First-principles data

PET-OMat-S (machine-learned potential) gives manganese nickel fluoride (MnNiF4) (Cmmm, orthorhombic) a bulk modulus of 94 GPa.
GGA-PBE predicts that manganese platinum selenide (MnPtSe2) (P-3m1, trigonal) has a volume of 18.7 Å³ per atom.
mBJ+SOC predicts that Cd3HgS2Se2 (Pmm2) (+0.75% biaxial strain in the (100) plane) has a hole mass (harmonic mean over directions) of 0.428 m_e.
GGA-PBEsol gives lead zinc tin selenide (PbZnSnSe4) (I-4, tetragonal) (-1% uniaxial strain along [001]) a volume of 30.2 Å³ per atom.
Stillinger-Weber (force field) predicts that wurtzite zinc sulphide (+0.75% uniaxial strain along [0001]) has a lowest optical phonon at the zone centre (negative if imaginary) of 83.25 cm⁻¹.
r²SCAN predicts that tantalum chromium aluminum carbide (TaCrAlC) (P-3m1, trigonal) has a volume of 12.7 Å³ per atom.
GGA-PBE gives Mg5LaY4 intermetallic (P4/mmm, tetragonal) (-1% uniaxial strain along [100]) a volume of 28.1 Å³ per atom.
PET-OMat-S (machine-learned potential) predicts that sodium manganese arsenide (NaMnAs) (P4/nmm, tetragonal) has a bulk modulus of 39 GPa.
RPBE predicts that indium gallium oxide (InGaO3) (R3m, rhombohedral) (remark: doubtful) has a density of states within about 0.2 eV of the Fermi level of 0.086 states/eV per atom.
PBE+U gives KMnBO3 (P6_3/mmc, hexagonal) a net moment of 0.00 μB per atom.
GGA-PBEsol predicts that Al5InN6 (C2/m) has a mean distance from the Al site to its 6 nearest neighbours of 2.062 Å.
r²SCAN+rVV10 predicts that AlB5N5P (P3m1, trigonal) has an energy of formation of -0.57 eV per atom.
MACE-MPA-0+D3(BJ) (machine-learned potential) gives ordered Hf0.5Zr0.5O2 (P-4m2, tetragonal) a shear modulus (Hill average) of 47.61 GPa, a Young's modulus (Hill average) of 131.7 GPa, an elastic constant C11 of 349.4 GPa, an elastic constant C12 of 240.3 GPa, an elastic constant C13 of 64.69 GPa and an elastic constant C33 of 303.7 GPa.
GGA-PBEsol gives HfVO4 (Cmmm) (at 4 GPa) a volume of 10.9 Å³ per atom.
GGA-PBE predicts that rhombohedral germanium telluride has a lowest optical phonon at the zone centre (negative if imaginary) of 94.61 cm⁻¹.
GGA-PBE predicts that Ta2C (Fd-3m) has a volume of 14.0 Å³ per atom. Experimentally, Ta2C (P-3m1) has a volume of 13.77 Å³/atom (293 K, diffraction).
r²SCAN+rVV10 predicts that aragonite-type lead carbonate (+1% biaxial strain in the (001) plane) has a hole mass (harmonic mean over directions) of 1.451 m_e, an energy relative to the unstrained cell of 0.483 meV/atom and a mean in-plane stress, positive in tension of 0.786 GPa.
GGA-PBE predicts that Sc2Ni2In (P4/mbm) has an energy of formation of -0.53 eV per atom.
rev-vdW-DF2 gives W3MoSe4Te4 (P3m1) (-3% biaxial strain in the (0001) plane) a strain normal to the (0001) plane of 1.497 %.
PET-OMat-S+D3(BJ) (machine-learned potential) gives cadmium mercury sulfide (Cd2HgS3) (P3m1, trigonal) an elastic constant C44 of 13.85 GPa, a Poisson's ratio (Hill average) of 0.371, a longitudinal speed of sound in a polycrystal of 3.740 km/s, a transverse speed of sound in a polycrystal of 1.691 km/s and an elastic Debye temperature of 193.1 K.
MACE-MPA-0 (machine-learned potential) gives Hg3P2 (mercury(II) phosphide) (Pn-3m, cubic) a shear modulus (Hill average) of 12.39 GPa, a Young's modulus (Hill average) of 34.27 GPa, an elastic constant C11 of 65.98 GPa, an elastic constant C12 of 40.04 GPa, an elastic constant C44 of 12.02 GPa and a Poisson's ratio (Hill average) of 0.383.
r²SCAN+D3(BJ) gives niobium tungsten molybdenum sulfide (NbW2MoS8) (Pmm2, orthorhombic) (+2% biaxial strain in the (010) plane) a longest distance from S to its first shell of neighbours of 2.465 Å and a strain normal to the (010) plane of -0.602 %.
r²SCAN predicts that niobium molybdenum oxide (Nb3MoO8) (Cmmm, orthorhombic) (remark: doubtful: the cells may be in different spin or electronic states, so their differences needn't come from the stated change) has a net moment of 0.25 μB per atom.
r²SCAN gives sodium thallium oxide (NaTlO) (Pnma, orthorhombic) (at 8 GPa) a volume of 15.3 Å³ per atom.
GGA-PBEsol predicts that LaYO3 (P3m1) (remark: without LO-TO splitting) has a top optical phonon of 492 cm⁻¹.
GGA-PBEsol predicts that cadmium manganese telluride (Cd2MnTe3) (Cm, monoclinic) (+1% uniaxial strain along [010]) has a mean electron mass of 0.14 electron masses.
r²SCAN predicts that palladium indium germanide (Pd2InGe) (Pmn2_1, orthorhombic) has a density of states within about 0.2 eV of the Fermi level of 0.305 states/eV per atom.
GGA-PBE predicts that Ti6CN5 (C2/m) (-1.5% biaxial strain in the (001) plane) has a longest distance from N to its first shell of neighbours of 2.162 Å and a strain normal to the (001) plane of 0.865 %.
MACE-MPA-0 (machine-learned potential) predicts that ordered Si0.5Ge0.25Sn0.25 (R3m, rhombohedral) (-3.6% biaxial strain in the (0001) plane) has a volume of 23.3 Å³ per atom.
optB88-vdW predicts that VCl2 (vanadium(II) chloride) (C2/m, monoclinic) (+2.25% biaxial strain in the (001) plane) has a net moment of 0.00 μB per atom.
GGA-PBE predicts that ordered Al0.8Ga0.2P0.8Sb0.2 (Cm, monoclinic) (-4.5% biaxial strain in the (001) plane, other dimensions held) (remark: doubtful: the gap is so narrow that the bands may be crossed or inverted) has a calculated smallest direct gap of 0.350 eV.
MACE-MPA-0 (machine-learned potential) gives EuMg2Bi2 intermetallic (P-3m1, trigonal) (+2.4% biaxial strain in the (0001) plane) an energy relative to the unstrained cell of 7.238 meV/atom and a mean in-plane stress, positive in tension of 1.464 GPa.